Simulation summary

DFT-HSE06 run on Zn5OS4 (P1) finished: calculated band gap = 2.76 eV
DFT-HSE06 run on ThNbGe (P4/nmm) finished: calculated band gap = 0.00 eV
DFT-HSE06 run on Mg5Zn2O7 (Cmc2_1) finished: calculated band gap = 4.37 eV
DFT-HSE06 run on Be2Si2SbAs3 (P1) finished: calculated band gap = 1.43 eV
DFT-r2SCAN run on AlReO4 (P2_1/c) finished: calculated band gap = 0.00 eV
DFT-HSE06 run on Tl3SbTeS2 (Cm) finished: calculated band gap = 1.06 eV
DD-RSH-CAM with spin-orbit coupling run on perovskite LaZrO2N finished: calculated band gap = 3.18 eV [experimental value: band gap = 2.8 eV]
DFT-HSE06 run on Pb15RhS32 (P1) finished: calculated band gap = 0.18 eV